{"compound": "CrH(NH2)2", "space_group": "C2/c", "method": "r2SCAN+rVV10", "ρ_calc [g/cc]": 2.21, "energy relative to competing phases [meV/atom]": 27, "cohesive energy (E_coh) [eV atom⁻¹]": 3.52}
{"compound": "Si2BON3", "space_group": "Pmn21", "method": "r²SCAN", "net magnetization [μB/atom]": 0.00}
{"compound": "K3Na(NO3)4", "space_group": "R3", "method": "r2SCANh", "volume per atom [A^3/atom]": 14.3}
{"compound": "half-Heusler LiMgBi", "space_group": "F-43m", "method": "PBEsol's harmonic phonons, and in part a learned potential's expansion of a structure that it relaxed and DFT didn't", "band-gap ZPR [meV]": -69, "band gap renormalization at 300 K relative to the static lattice [meV]": -153, "dE_g/dT near 300 K [meV/K]": -0.402}
{"compound": "3R-tungsten disulfide", "method": "r2SCAN+D4", "volume per atom [A^3/atom]": 18.2, "experiment": "volume = 17.74 Å³/atom (diffraction)"}
{"compound": "Cs2AcBr5", "space_group": "Cmcm", "method": "r2SCAN+rVV10", "net magnetization [μB/atom]": 0.00}
{"compound": "PbU2O4Cl4", "space_group": "C2/m", "method": "r2SCAN+rVV10", "largest atomic magnetic moment [μB]": 0.87, "saturation magnetic polarisation J_s [T]": 0.00, "E(lowest non-FM order) − E(FM) [meV per magnetic atom]": -13}
{"compound": "CsTlSn2Te6", "space_group": "P1", "method": "r2SCAN+rVV10", "formation energy [eV atom⁻¹]": -0.39}
{"compound": "Cd2FeOCl5", "space_group": "C2/m", "method": "r2SCAN+U", "largest atomic magnetic moment [μB]": 3.57, "saturation magnetic polarisation J_s [T]": 0.00, "E(lowest non-FM order) − E(FM) [meV per magnetic atom]": -291}
{"compound": "strontium hexafluorotitanate", "space_group": "Fm-3m", "method": "r²SCAN", "ρ_calc [g/cc]": 2.63, "energy relative to competing phases [meV/atom]": 14, "cohesive energy (E_coh) [eV atom⁻¹]": 5.38}
{"compound": "strontium bromide iodide", "space_group": "P3m1", "method": "HSE", "theoretical E_g [eV]": 5.13, "experiment": "SrIBr (Pnma): optical gap = 5.7 eV (78 K)"}
{"compound": "Cs2AgNiF6", "space_group": "Pmma", "method": "r2SCAN+U", "net magnetization [μB/atom]": 0.00}